{"compound": "PdNb2S6", "system": "sheet", "method": "DFT (r2SCAN)", "lattice constant a [Å]": 3.288, "unit-cell parameter b [Å]": 18.24, "⟨d_NN⟩ [Å]": 2.403, "thickness between the outermost atoms [Å]": 3.630}
{"compound": "Ag2Zn2F7", "space_group": "C2/m", "method": "DFT (PBEsol)", "lattice constant a [Å]": 6.849, "unit-cell parameter b [Å]": 9.061, "lattice constant c [Å]": 5.586, "theoretical density [g/cm^3]": 4.606, "⟨d_NN⟩ [Å]": 1.982, "β (conventional cell) [deg]": 94.14}
{"compound": "SiC", "space_group": "P-4m2", "observed": "SiC (α, P63mc): density 3.2 g/cm³ (ceramic, sintered)", "method": "DFT (r2SCAN)", "lattice constant a [Å]": 2.919, "lattice constant c [Å]": 9.914, "theoretical density [g/cm^3]": 3.153, "⟨d_NN⟩ [Å]": 1.798}
{"compound": "Lu2Cu2SrPbS6", "space_group": "Amm2", "system": "uniaxial strain ∥ [100]: +0.75%", "method": "hybrid DFT (HSE06)", "lattice constant a [Å]": 10.13, "unit-cell parameter b [Å]": 3.894, "lattice constant c [Å]": 12.95, "theoretical density [g/cm^3]": 6.268, "⟨d_NN⟩ [Å]": 2.505, "shortest bond length from Sr to its first coordination sphere [Å]": 2.973}
{"compound": "Ti2Ta2Nb2C3", "space_group": "C2/m", "system": "-1.5% uniaxial strain along [100]", "method": "DFT (r2SCAN)", "lattice constant a [Å]": 10.77, "unit-cell parameter b [Å]": 3.141, "lattice constant c [Å]": 7.578, "theoretical density [g/cm^3]": 9.181, "⟨d_NN⟩ [Å]": 2.142, "shortest bond length from C to its first coordination sphere [Å]": 2.130}
{"compound": "KBa2O6I", "space_group": "R-3", "method": "hybrid DFT (HSE06)", "lattice constant a [Å]": 6.230, "lattice constant c [Å]": 14.58, "theoretical density [g/cm^3]": 5.454, "⟨d_NN⟩ [Å]": 2.106}
{"compound": "Ni3CuO", "space_group": "Pm-3m", "method": "DFT (PBEsol)", "lattice constant a [Å]": 3.723, "theoretical density [g/cm^3]": 8.229, "⟨d_NN⟩ [Å]": 2.015}
{"compound": "In2O3", "space_group": "C2/m", "observed": "In2O3 (D5_3, Ia-3): density 7.179 g/cm³", "method": "DFT (r2SCAN)", "lattice constant a [Å]": 13.70, "unit-cell parameter b [Å]": 3.309, "lattice constant c [Å]": 8.317, "theoretical density [g/cm^3]": 7.486, "⟨d_NN⟩ [Å]": 2.139, "β (conventional cell) [deg]": 101.5}
{"compound": "Zr3TiSb2As2", "space_group": "P3m1", "system": "P3m1 order with 20% unlike pairs", "method": "DFT (r2SCAN)", "lattice constant a [Å]": 3.890, "lattice constant c [Å]": 13.18, "theoretical density [g/cm^3]": 6.871, "⟨d_NN⟩ [Å]": 2.709}
{"compound": "TeSeO4", "space_group": "Ima2", "system": "-1.5% biaxial strain in the (100) plane", "observed": "unstrained TeSeO4 (Cc): density 4.927 g/cm³ (X-ray diffraction)", "method": "DFT (r2SCAN)", "lattice constant a [Å]": 6.754, "unit-cell parameter b [Å]": 12.36, "lattice constant c [Å]": 4.364, "theoretical density [g/cm^3]": 4.933, "⟨d_NN⟩ [Å]": 1.776, "shortest bond length from Te to its first coordination sphere [Å]": 1.904}
{"compound": "Mg2AlSbN4", "space_group": "Pmn21", "system": "+1.5% uniaxial strain along [001]", "method": "hybrid DFT (HSE06)", "lattice constant a [Å]": 6.467, "unit-cell parameter b [Å]": 5.815, "lattice constant c [Å]": 5.355, "theoretical density [g/cm^3]": 4.179, "⟨d_NN⟩ [Å]": 1.951, "shortest bond length from Mg to its first coordination sphere [Å]": 2.063}
{"compound": "C11H8BrN3O", "space_group": "P-1", "observed": "a = 5.84, b = 7.332, c = 13.336 Å (single crystal, 120 K, single-crystal X-ray diffraction, on the paper's own axes)", "method": "HSE06+D3", "lattice constant a [Å]": 5.872, "unit-cell parameter b [Å]": 7.458, "lattice constant c [Å]": 13.45, "theoretical density [g/cm^3]": 1.770, "⟨d_NN⟩ [Å]": 1.178, "shortest bond length from Br to its first coordination sphere [Å]": 1.887}
{"compound": "β-PbO", "space_group": "Pbcm", "observed": "a = 5.893, b = 5.49, c = 4.753 Å (diffraction, on the paper's own axes), density 9.641 g/cm³ (massicot (β), X-ray density)", "method": "HSE06+D3", "lattice constant a [Å]": 6.047, "unit-cell parameter b [Å]": 5.650, "lattice constant c [Å]": 4.702, "theoretical density [g/cm^3]": 9.228, "⟨d_NN⟩ [Å]": 2.220, "shortest bond length from Pb to its first coordination sphere [Å]": 2.220}
{"compound": "Sr4PSbICl", "space_group": "P-1", "system": "P2/m order", "method": "DFT (r2SCAN)", "lattice constant a [Å]": 4.649, "unit-cell parameter b [Å]": 8.104, "lattice constant c [Å]": 8.106, "theoretical density [g/cm^3]": 3.860, "⟨d_NN⟩ [Å]": 3.175}
{"compound": "Zr2NiSbP", "space_group": "P6_3/mmc", "method": "DFT (r2SCAN)", "lattice constant a [Å]": 3.840, "lattice constant c [Å]": 14.43, "theoretical density [g/cm^3]": 7.097, "⟨d_NN⟩ [Å]": 2.593, "shortest bond length from Sb to its first coordination sphere [Å]": 2.906, "longest Sb–neighbour distance in the first coordination sphere [Å]": 2.906}
{"compound": "In3Al4AsBi6", "space_group": "R3m", "system": "uniaxial strain ∥ [0001]: +0.8%", "method": "DFT (r2SCAN)", "lattice constant a [Å]": 4.544, "lattice constant c [Å]": 78.82, "theoretical density [g/cm^3]": 6.296, "⟨d_NN⟩ [Å]": 2.764, "shortest bond length from Al to its first coordination sphere [Å]": 2.759, "longest Al–neighbour distance in the first coordination sphere [Å]": 2.776}